Simulation summary

Within PET-MAD-S 1.6 (machine-learned potential), O5TaV (P21/m, #11) is found to have a volume of 12.9 Å³/atom. In experiments on O5TaV (Pnma), the volume is 16.19 Å³/atom (diffraction).